When Ga<sub>3</sub>NP<sub>2</sub> (P3m1) is calculated with PBEsol, the volume is 17 Å³ per atom.
When AlGaP<sub>2</sub> (P-4m2) is calculated with PBEsol, the formation energy is -0.5 eV per atom.
When silicon(IV) selenide (Ibam) (biaxial ε<sub>∥</sub> = -1.5%, (100) plane) is calculated with PBE+D3(BJ), the static dielectric constant is 7.
When WMoO<sub>6</sub> (P2<sub>1</sub>) (biaxial ε<sub>∥</sub> = +1%, (001) plane) is calculated with PBEsol, the lattice constant a is 3.940 Å, the lattice constant b is 7.677 Å, the lattice constant c is 7.409 Å, the density is 5.569 g/cm³, the mean distance to the nearest neighbour is 1.792 Å and the shortest distance from O to its first shell of neighbours is 1.732 Å.
When MnNiF<sub>4</sub> (P4/nbm) is calculated with PBEsol, the computed band gap is 0.0 eV.
When a sheet of PtSeTe (+1% biaxial strain in its plane) is calculated with LDA (remark: doubtful), the work function is 5.3 eV.
When bismuth(III) telluride (R-3m) (ε<sub>biax</sub> = +1.6% in the (0001) plane, all other strains zero) is calculated with HSE06@PBE, the computed smallest direct gap is 0.503 eV. In the lab, unstrained Bi2Te3 (R-3m) shows a smallest direct gap of 0.18 eV.
We ran LDA on WMoS2Se2 (Cm) (+0.5% biaxial strain in the (100) plane) and found that its volume is 19 Å³ per atom.
We ran PBE on TiTaCo<sub>6</sub> (P4/mmm) (uniaxial ε_[100] = +3.6%, ε<sub>⊥</sub> = 0) and found that its density of states within about 0.2 eV of the Fermi level is 1.089 states/eV per atom.
When magnesium sulphide (P6<sub>3</sub>mc) (biaxial ε<sub>∥</sub> = -1%, (0001) plane) is calculated with PBEsol (remark: without LO-TO splitting), the highest zone-center phonon is 421 cm⁻¹. Experimentally, unstrained MgS (Fm-3m) has a highest zone-centre phonon of 240 cm⁻¹ (infrared spectroscopy).
When MnCoNi<sub>2</sub> (Pmmm) (biaxial ε<sub>∥</sub> = +1%, (010) plane) is calculated with PBEsol, the longest distance from Ni to its first shell of neighbours is 2.553 Å and the strain normal to the (010) plane is -1.053 %.
We ran PET-MAD-S 1.6 (machine-learned potential) on YScAlN<sub>3</sub> (C2/c) and found that its formation energy is -1.7 eV per atom.
When Y2AlN3 (P63mc) is calculated with optB88-vdW, the computed band gap is 1.8 eV.
We ran SCAN on magnesium dichloride (P4<sub>2</sub>/mnm) (biaxial ε<sub>∥</sub> = -1%, (001) plane) and found that its volume is 21 Å³ per atom. Measurements on unstrained MgCl2 (P-3m1) find a volume of 22.68 Å³/atom (diffraction).
We ran PBE on magnesium tin nitride (P3m1) and found that its elastic constant C44 is 48.73 GPa.
We ran PBEsol on Cr6RuPdN2 (P4/mmm) and found that its magnetic moment is 0.4 μB per atom.
When LaOs4Sb12 (Im-3) (at 8 GPa) is calculated with r2SCAN, the volume is 23 Å³ per atom.
We ran MACE-MPA-0 (machine-learned potential) on BaAl<sub>2</sub>HfO<sub>6</sub> (P2<sub>1</sub>/m) and found that its bulk modulus is 71 GPa.
We ran PBE on In<sub>2</sub>B<sub>5</sub>AlN<sub>8</sub> (P3m1) (biaxial ε<sub>∥</sub> = -1%, (0001) plane) and found that its strain normal to the (0001) plane is 0.370 %.
When Y<sub>6</sub>ScInN<sub>8</sub> (C2/m) is calculated with RPBE, the computed band gap is 0.6 eV.
When a sheet of WPt2S6 is calculated with PBEsol, the work function is 5.0 eV.
We ran GFN1-xTB (tight binding) on Sn3Ge4Si5 (P3m1) (-1.5% biaxial strain in the (0001) plane) and found that its volume is 25 Å³ per atom.
When TiNiCuAl (P4mm) is calculated with EAM (force field) (remark: doubtful: it relaxed to a cell whose proportions differ from the given one's by over 8%), the volume is 14 Å³ per atom.
We ran PBEsol on nickel disilicide (Fm-3m) (-3% strain applied along the [001] axis) and found that its volume is 13 Å³ per atom. In experiments on unstrained NiSi2 (Fm-3m), the volume is 13.17 Å³/atom (diffraction).
When Nb<sub>6</sub>AlAs (Pm-3) (keeping the Nb<sub>6</sub>AlSb lattice) is calculated with PBEsol, the density of states within about 0.2 eV of the Fermi level is 1.309 states/eV per atom.
We ran optB88-vdW on a freestanding sheet of Ti<sub>2</sub>W<sub>2</sub>MoS<sub>10</sub> (keeping the Nb<sub>2</sub>W<sub>2</sub>MoS<sub>10</sub> lattice) and found that its electron affinity is 6.2 eV.
We ran LDA on Cs<sub>2</sub>K<sub>3</sub>AgO<sub>2</sub>Te (P-4m2) and found that its computed smallest direct gap is 1.086 eV.
We ran PBEsol on Li2TaNbO6 (R3) and found that its volume is 11 Å³ per atom.
When ZrHfS4 (R-3m) is calculated with PBE (remark: doubtful: the gap is so narrow that the bands may be crossed or inverted), the computed smallest direct gap is 0.117 eV.
We ran vdW-DF on GeBi<sub>4</sub>Te<sub>7</sub> (P-3m1) and found that its volume is 37 Å³ per atom.
When Bi<sub>7</sub>As<sub>3</sub> (Cm) (biaxial ε<sub>∥</sub> = -2%, (010) plane) is calculated with PBE, the longest distance from Bi to its first shell of neighbours is 3.490 Å and the strain normal to the (010) plane is 1.480 %.
We ran PBE on a sheet of CdSiSeTe2 (+1% uniaxial strain in its plane, at right angles to a shortest lattice vector, other dimensions held) (remark: doubtful) and found that its work function is 4.7 eV.